Simulation summary

Compound; Space group; Case; Functional; Remark; Cell volume per atom [Å3/atom]; experimental value
lead zirconium oxide; Pnma; -; PET-OMat-S+D3(BJ) (machine-learned potential); -; 14.2; PbZrO3 (Pbam): volume = 14.25 Å³/atom (300 K, diffraction)
SnZn2SiO6; R3; +1.2% (0001) biaxial strain; rigid-ion Morse (force field); -; 10.3; -
Sn2Ge5Pb; P3m1; -; MACE-MPA-0 (machine-learned potential); -; 28.2; -
SnAu3; Fm-3m; -; PET-OMAD-S (machine-learned potential); -; 18.6; -
Cd3Mg5S8; P-4; -; PET-MAD-S 1.6 (machine-learned potential); -; 23.6; -
NiAs-type manganese(II) selenide; -; -; PBE; -; 19.2; MnSe (P63mc): volume = 24.70 Å³/atom (diffraction)
NaMnBi; P4/nmm; +0.75% biaxial strain in the (110) plane; PET-OMat-S (machine-learned potential); -; 27.4; -
AlGa3In2P6; Cm; -1.5% uniaxial strain parallel to [010]; PBEsol; -; 21.6; -
delta-tungsten mononitride; P-6m2; -1% (0001) biaxial strain; LDA; -; 9.8; unstrained WN (P-6m2): volume = 10.23 Å³/atom (diffraction)
ZrPt2Se6; P-3m1; -; rev-vdW-DF2; -; 22.3; -
ZnPtMn2; P4/mmm; -; PBE; -; 14.5; -
SnRbCsI6; F-43m; +2.25% uniaxial strain parallel to [111]; PBEsol+D3(BJ); -; 39.7; -
NiPtSi2; Pmn2_1; -; PBE; -; 13.9; -
Mn2NdSi2; I4/mmm; +2.25% uniaxial strain parallel to [110]; MACE-MPA-0 (machine-learned potential); -; 17.0; unstrained Mn2NdSi2 (I4/mmm): volume = 16.73 Å³/atom (diffraction)
LiMnO2; P-1; -; PBE; -; 9.5; LiMnO2 (Pmmn): volume = 9.24 Å³/atom (diffraction)
AsTaSe4; Cmmm; -; PBEsol; -; 24.0; -
CuNiMn2Sb2; R3m; +1.6% uniaxial strain parallel to [0001]; PET-OMat-S (machine-learned potential); -; 18.3; -
Tl; P63/mmc; -; PW91; doubtful: the k-mesh, or the interpolation on it, may be too coarse; 30.9; volume = 28.04 Å³/atom (5 K, diffraction)
SnNbPb2O6; P4/mmm; -; PBEsol; -; 13.5; -
In3P2Sb; P3m1; -; PBEsol; -; 28.3; -
Si2CGe; R3m; +1.6% (0001) biaxial strain; GFN1-xTB (tight binding); -; 17.0; -
Sn2Ba3; P4_32_12; -; PBE+D3(BJ); -; 39.8; -
Zn4GeSiO8; I-4; -; r2SCAN; -; 11.7; -
SbGaS2Te; Imm2; -; PBE; -; 32.3; -
NiPtRu2; P3m1; -1.5% (0001) biaxial strain; PBEsol; -; 12.9; -
AlGa2N3; Cm; -; PBEsol; -; 11.1; -
cadmium metasilicate; Cm; -; r2SCAN; -; 11.9; CdSiO3 (P21/c): volume = 12.62 Å³/atom (293 K, diffraction)
Mg2AsCl; R3m; +0.75% uniaxial strain parallel to [0001]; PBE; -; 27.5; -
α-quartz silicon dioxide; P3_121; -; PBE; -; 13.0; volume = 12.54 Å³/atom (diffraction)
AlGaAsSb; R3m; -1% (0001) biaxial strain; PBE; -; 26.6; -
Li6Sn5Al; P3m1; -; PET-MAD-S 1.6 (machine-learned potential); -; 20.1; -
TiHf3B4; Cmmm; -; AM05; -; 13.1; -